Simulation summary

Crystal & Symmetry & Case & Functional & Result & measured \\
\hline
magnesium orthotitanate (Mg2TiO4) & P-3m1 & - & HSE & calculated smallest direct gap 6.046 eV & - \\
GaAl6As7 & R3m & - & GGA-PBEsol & bulk modulus 72 GPa & - \\
SrO2 & C2/c & - & r²SCAN & shear modulus (Hill average) 31.82 GPa; Young's modulus (Hill average) 82.93 GPa; Poisson's ratio (Hill average) 0.303; longitudinal speed of sound in a polycrystal 5.068 km/s; transverse speed of sound in a polycrystal 2.694 km/s; elastic Debye temperature 362.6 K & - \\
Fe2PtPd & P4/mmm & - & HSE & volume 14 Å³/atom & - \\
Ti6GaSi & Pm-3 & - & PBEsol+DMFT & calculated band gap 0.0 eV & - \\
ScAg4 & I4/m & - & r²SCAN & calculated band gap 0.0 eV & - \\
LaSbO3 & R3m & - & HSE & calculated smallest direct gap 4.904 eV & - \\
Ga3Al2Bi2Sb3 & C2 & - & r²SCAN+D4 & hole mass (harmonic mean over directions) 0.052 m_e; energy of mixing from Ga3Al2Sb5 and Ga3Al2Bi5 in the C2 structure 5.937 meV/atom & - \\
Sc2Co & I4/mcm & - & GGA-PBEsol & volume 18 Å³/atom & volume 19.04 Å³/atom (diffraction) \\
BaNi2Ge2 & Fmmm & - & r²SCAN & volume 20 Å³/atom & - \\
Mg2ZnCd3Se4Te2 & P1 & - & GGA-PBEsol & mean distance from Cd to its 4 nearest neighbours 2.689 Å & - \\
Sr2CuInO3S & P4/nmm & (001) biaxial strain, ε = -0.8% & HSE & volume 16 Å³/atom & - \\